compound	symmetry	functional	result	expt.
Sr2SnO4	Cmce	r2SCANh+SOC	calculated band gap 4.6 eV	optical gap = 4.6 eV (roughly, at an unstated temperature, by optical absorption)
Na₂BiInS₄	P2/m	DFT (PBEsol)	static permittivity 24	-